monoclinic Ag2ZnSiS3Se in Cm | DSH | calculated band gap: 2.25 eV
MgCdSn2O6 in R3 | DFT-HSE06 | calculated band gap: 3.18 eV
tetragonal BeO (beryllium oxide) in P42/mnm | RS-DDH | calculated band gap: 10.58 eV; vs lab value: BeO (wurtzite, P63mc): band gap = 10.6 eV
orthorhombic Pd3Ag in Pmm2 | HSEsol+SOC | calculated band gap: 0.00 eV
SrScInSnO6 in R3 | SOGGA | calculated band gap: 2.47 eV
trigonal C2GeSi in P3m1 | DFT-r2SCAN | calculated band gap: 0.00 eV
monoclinic Sr2SnO4 (strontium orthostannate) in P21/m, at 4 GPa | DFT-HSE06 | calculated band gap: 4.26 eV; vs lab value: Sr2SnO4 (Cmce) at ambient pressure: optical gap = 4.6 eV (roughly, at an unstated temperature, by optical absorption)
trigonal KNaCu2Se2 in P-3m1, -3% biaxial strain parallel to (0001) | r2SCANh | calculated band gap: 1.22 eV